r²SCAN gives ScInN₂ in Pmn2₁, no. 31 (ε_[001] = +2.4%, uniaxial) a lowest optical phonon at the zone centre (negative if imaginary) of 95.52 cm⁻¹, a mean electronic relative permittivity of 6.383 and a long-wavelength refractive index (mean over directions) of 2.526.

PET-OMat-S (machine-learned potential) predicts that Ba₃Ti₃O₈ in C2/m, no. 12 (ε_[100] = +2%, uniaxial) has a volume of 15 Å³ per atom.

r²SCAN predicts that Bi₃AsSeTe₅ in Cm, no. 8 has a density of 7.045 g/cm³, a mean distance to the nearest neighbour of 2.936 Å, a lattice constant a of 21.03 Å, a lattice constant b of 4.286 Å, a lattice constant c of 7.474 Å and a β of the conventional cell of 96.92 °.

GGA-PBE gives RuPtAg₂Al₈ in C2, no. 5 a density of states within about 0.4 eV of the Fermi level of 0.456 states/eV per atom.

optB88-vdW gives AgIn in Pm3̄m, no. 221 a density of states within about 0.2 eV of the Fermi level of 0.403 states/eV per atom, a mean Fermi velocity of 12.01 10⁵ m/s and an energy relative to the P4/mmm structure of 17.25 meV/atom.

LDA gives D019 YAl₃ (-1.2% (0001) biaxial strain) a density of states within about 0.2 eV of the Fermi level of 0.395 states/eV per atom and a mean in-plane stress, positive in tension of -2.015 GPa.

LAK predicts that tetragonal BaTiO3 in P4mm (+1.5% biaxial strain in the (100) plane) has a volume of 14 Å³ per atom. In experiments on unstrained BaTiO3 (P4mm), the volume is 12.86 Å³/atom (diffraction).

HSE06@PBE gives GaAl₃N₄ in P4̄3m, no. 215 (at 4 gigapascals) a calculated band gap of 4.7 eV. Experimentally, Al0.75Ga0.25N (alloy, wurtzite, P63mc) has a band gap of 5.25 eV (film, 300 K, deep-UV photoluminescence).

LDA predicts that ZrTaAlC in P6̄m2, no. 187 (remark: doubtful) has an energy relative to the P-3m1 order of -37.51 meV/atom.

LDA gives W₂MoGeSi₅ in Fmm2, no. 42 (+2.4% (001) biaxial strain) a volume of 14 Å³ per atom.

PBE0 gives Rb3K3Ag2O2 in P4mm a calculated smallest direct gap of 1.708 eV.

PET-OMAD-S+D3(BJ) (machine-learned potential) gives zinc blende InP (+1% (001) biaxial strain) an energy relative to the unstrained cell of 1.242 meV/atom and a mean in-plane stress, positive in tension of 0.819 GPa.

SevenNet-l3i5 (machine-learned potential) gives fluorite-type CoSi₂ in Fm3̄m, no. 225 (-1% (001) biaxial strain) a volume of 13 Å³ per atom. When unstrained CoSi2 (Fm-3m) is measured, the volume is 12.87 Å³/atom (diffraction).

r²SCAN predicts that Mo₂SiGe₃ in Pm, no. 6 has a lattice constant a of 6.278 Å, a lattice constant b of 3.428 Å, a lattice constant c of 8.534 Å, a density of 7.918 g/cm³, a mean distance to the nearest neighbour of 2.566 Å and a β of the conventional cell of 90.12 °.

PET-OMAD-S+D3(BJ) (machine-learned potential) gives In₅P₃As₂ in I4̄m2, no. 119 an elastic constant C44 of 38.76 GPa, a Poisson's ratio (Hill average) of 0.310, a Vickers hardness (empirical estimate) of 4.266 GPa, a longitudinal speed of sound in a polycrystal of 4.414 km/s, a transverse speed of sound in a polycrystal of 2.315 km/s and an elastic Debye temperature of 261.1 K.

optB88-vdW predicts that TiHfCN in P4/mmm, no. 123 (+0.5% (001) biaxial strain) has a density of states within about 0.2 eV of the Fermi level of 0.294 states/eV per atom, a mean Fermi velocity of 6.641 10⁵ m/s, an energy relative to the unstrained cell of 1.144 meV/atom and a mean in-plane stress, positive in tension of 3.212 GPa.

PET-OMat-S (machine-learned potential) predicts that HfZr₂TiO₈ in C222, no. 21 (ε_[001] = -1.6%, uniaxial) has a lowest optical phonon at the zone centre (negative if imaginary) of 94.91 cm⁻¹.

SevenNet-0 (machine-learned potential) gives Ag5NiSn2 in Pm (+1% biaxial strain in the (100) plane, other dimensions held) an energy relative to the unstrained cell of 1.872 meV/atom and a mean in-plane stress, positive in tension of 1.585 GPa.

MS2 predicts that a 2D slab of Fe₂STe (uniaxially strained in-plane by +1.2%, normal to a shortest lattice vector) (remark: doubtful) has a work function of 4.4 eV.

GGA-PBEsol predicts that Ag₃Zn₃Ge₂ in Pmm2, no. 25 (+2.4% (001) biaxial strain) has a density of states within about 0.2 eV of the Fermi level of 0.356 states/eV per atom.

GGA-PBEsol gives ScH₂F in P4/mmm, no. 123 (remark: without LO-TO splitting) a highest zone-center phonon of 1480 cm⁻¹.

r²SCAN gives W₂CSi in P6̄m2, no. 187 a formation energy of 0.0 eV per atom.

GGA-PBEsol predicts that a 2D slab of Sn₃V₂O₈ (+2.4% in-plane biaxial strain) has a hole mass (harmonic mean over directions) of 1.365 m_e.

GGA-PBEsol gives beta-K2SO4-type Ba₂SiO₄ an electron effective mass of 0.55 electron masses.